First-principles data

| formula | symmetry | case | theory | remark | result | experimental value |
|---|---|---|---|---|---|---|
| Ti4GeSi3 | P21/m | - | PBEsol | - | bulk modulus K 152 GPa | - |
| Ni4PrB(20-21) | P6/mmm | ISPIN = 1 | RPBE | - | surface energy γ 1.56 J m-2 | - |
| Bi2Sr5Te2S6 | P-3m1 | - | r2SCAN+rVV10 | - | net spin moment 0.00 μ_B/atom | - |
| NbBi24Sb7S48 | P1 | - | r2SCAN+rVV10 | - | computed VBM–CBM gap 0.45 eV | - |
| CO2 | P42/mnm | - | rev-vdW-DF2 | - | atomic volume 14.8 Å³/atom | CO2 (Pa-3): volume = 14.82 Å³/atom (150 K, diffraction) |
| Zr32HfTe31 | Cm | - | r²SCAN | - | maximum atomic magnetic moment μ_max 0.48 μ_B; net magnetization 0.00 T; absolute value of the spin polarization at EF 0.00 %; E(lowest non-FM order) − E(FM) -8 meV per magnetic atom | - |
| AuCa16Si7O32 | Cm | - | r²SCAN | the magnetic order is undecided | maximum atomic magnetic moment μ_max 0.72 μ_B; net magnetization 0.04 T; E(lowest non-FM order) − E(FM) 0.0 meV per magnetic atom | - |
| Nb8O12F | P-1 | ISPIN = 1 | r²SCAN | - | E_f -2.53 eV/atom | - |
| Y2BaSi2O7F2 | P-1 | - | HSE06 | - | computed VBM–CBM gap 6.93 eV | - |
| Zr7Ba2O16 | R-3 | - | DD-RSH-CAM with spin-orbit coupling | - | computed VBM–CBM gap 6.49 eV | - |
| HfMoO4 | Cmmm | - | r²SCAN | - | atomic volume 12.0 Å³/atom | - |
| NbHg7Tl16Te16 | P1 | - | r2SCAN+rVV10 | - | shear modulus 7 GPa; modulus of elasticity 19 GPa | - |
| cubic SnBaO3 | - | - | r²SCAN | - | E_f -2.46 eV/atom | - |
| Cu16Cd7CrSn8Te16S16 | Fmm2 | - | r2SCAN+rVV10 | - | E_f -0.33 eV/atom | - |
| BiAl8As7 | F-43m | - | r²SCAN | - | electronic part of the relative permittivity at the r²SCAN level 8.85 | - |
| Sc5GeS5 | C2/m | - | r²SCAN | - | atomic volume 19.9 Å³/atom | - |